{"compound": "KN2P", "space_group": "Fd-3m, cubic", "method": "MN12-SX", "calculated smallest direct gap [eV]": 3.755}
{"compound": "ordered CdSe0.5Te0.5", "space_group": "P3m1, trigonal", "method": "LDA", "formation energy [eV/atom]": -0.43}
{"compound": "CO2", "space_group": "R-3c", "system": "at 2 GPa", "method": "optB88-vdW", "volume [Å³/atom]": 12.2, "experiment": "CO2 (Pa-3) at ambient pressure: volume 14.82 Å³/atom (150 K, diffraction)"}
{"compound": "Hf2InMo", "space_group": "P4/mmm, tetragonal", "system": "at a pressure of 4 GPa", "method": "SCAN", "density of states within about 0.2 eV of the Fermi level [states/eV per atom]": 0.489, "mean Fermi velocity [10⁵ m/s]": 4.593}
{"compound": "CdHg4Mg2S7", "space_group": "R3m, rhombohedral", "system": "biaxially strained by +0.5% in the (0001) plane", "method": "PBEsol", "lowest optical phonon at the zone centre (negative if imaginary) [cm⁻¹]": 17.08}
{"compound": "Al4AsSb3", "space_group": "P-4m2", "method": "HSE06", "calculated band gap [eV]": 1.52}
{"compound": "Ge2NbSi2Ti3", "space_group": "Pmmm, orthorhombic", "method": "MACE-MPA-0 (machine-learned potential)", "volume [Å³/atom]": 15.8}
{"compound": "ordered Ba0.5Ca0.5O", "space_group": "P63/mmc, hexagonal", "method": "r²SCAN", "calculated smallest direct gap [eV]": 3.562}
{"compound": "orthorhombic N2SiZn", "method": "PET-MAD-S 1.6 (machine-learned potential)", "formation energy [eV/atom]": -1.00}
{"compound": "In5N6Sc", "space_group": "P31m, trigonal", "method": "PBEsol", "lowest optical phonon at the zone centre (negative if imaginary) [cm⁻¹]": 89.32}
{"compound": "ordered Cd0.5Zn0.5Te", "space_group": "R3m, rhombohedral", "method": "DD-r²SCANH", "calculated band gap [eV]": 1.77}
{"compound": "Mg2O6TiZr", "space_group": "C2/m, monoclinic", "method": "SevenNet-l3i5 (machine-learned potential)", "lowest optical phonon at the zone centre (negative if imaginary) [cm⁻¹]": -167.7}
{"compound": "KHClI", "space_group": "Pm", "method": "SCAN+rVV10", "calculated band gap [eV]": 4.42}
{"compound": "CGeSi3Sn5", "space_group": "Cm, monoclinic", "system": "at a pressure of 1.5 GPa", "method": "r²SCAN", "lowest optical phonon at the zone centre (negative if imaginary) [cm⁻¹]": 53.79}
{"compound": "AgAsCu2Te4", "space_group": "I-42m, tetragonal", "method": "LDA", "remark": "doubtful: it includes the strain energy of another functional's geometry", "formation energy [eV/atom]": 0.04}
{"compound": "Br2IK2Na", "space_group": "Immm, orthorhombic", "method": "vdW-DF", "volume [Å³/atom]": 37.0}